MoS$_2$Se$_4$W$_2$ (space group No. 156) by rev-vdW-DF2 → cell volume per atom 20.2 A^3/atom
Ta4Cu5 (space group I4/mmm) by PET-OMat-S (machine-learned potential) → cell volume per atom 15.0 A^3/atom
MoTi3S4Se4 (space group P3m1) by r2SCAN+rVV10 → cell volume per atom 20.6 A^3/atom
Al$_6$Cu$_2$NiPt (space group No. 156) by DFT-PBEsol → cell volume per atom 14.7 A^3/atom
Ni$_7$Re (space group No. 225) by DFT-PBEsol → cell volume per atom 10.9 A^3/atom
GeS$_4$Sc$_5$Se (space group No. 12), (010)-plane biaxial strain: +3.6% by DFT-HSE06 → cell volume per atom 21.4 A^3/atom
Cd$_3$MnS$_3$Se (space group No. 123) by DFT-PBEsol (remark: not the ground state) → cell volume per atom 19.8 A^3/atom
Cu$_3$LiNa$_2$Si$_6$ (space group No. 155) by DFT-r2SCAN → cell volume per atom 21.5 A^3/atom
AlB2-type CrB2 (space group P6/mmm) by LAK → cell volume per atom 8.1 A^3/atom; vs lab value: volume 7.82 Å³/atom (diffraction)
As$_5$Ga$_6$P (space group No. 5), +1% strain applied along the [100] axis by GFN1-xTB (tight binding) → cell volume per atom 23.8 A^3/atom
NiCu3Al (space group I4mm), at 7.5 GPa by SG4 → cell volume per atom 11.2 A^3/atom
Pt4Cu3 (space group I4/mmm) by DFT-PBEsol → cell volume per atom 13.5 A^3/atom
In$_2$Mg$_3$Si$_3$ (space group No. 71) by DFT-PBEsol → cell volume per atom 19.4 A^3/atom
Pt2NiCu9 (space group Cmmm), +1.5% biaxial strain in the (001) plane by EAM (force field) → cell volume per atom 11.8 A^3/atom
Mg3TeSe2 (space group Immm), -2% biaxial strain in the (010) plane by OFR2 → cell volume per atom 21.2 A^3/atom
VNb2WSe8 (space group Pmm2) by HSE06+D3(BJ) → cell volume per atom 19.8 A^3/atom
ordered AlAs$_{0.4}$Sb$_{0.6}$ (space group No. 160) by DFT-r2SCAN → cell volume per atom 26.8 A^3/atom
Mg$_2$Pb$_3$S$_2$Se$_3$ (space group No. 44), -1.5% strain applied along the [100] axis by SevenNet-0 (machine-learned potential) → cell volume per atom 25.2 A^3/atom
Co$_6$TaW (space group No. 25), (001)-plane biaxial strain: +1% by EAM (force field) → cell volume per atom 12.3 A^3/atom
As$_3$B$_6$InN$_4$ (space group No. 44) by DFT-PBEsol → cell volume per atom 10.2 A^3/atom
Ag$_2$CuIn$_2$ (space group No. 107) by DFT-r2SCAN → cell volume per atom 18.8 A^3/atom
WSnPtS6 (space group P3m1) by rev-vdW-DF2 → cell volume per atom 19.9 A^3/atom
HfNbS$_4$ (space group No. 164), +2.4% strain applied along the [1$\bar{1}$00] axis by rVV10 → cell volume per atom 21.6 A^3/atom
LuMn$_6$Se$_8$ (space group No. 225), -1% strain applied along the [111] axis by PET-OMat-S (machine-learned potential) (remark: not the ground state) → cell volume per atom 29.6 A^3/atom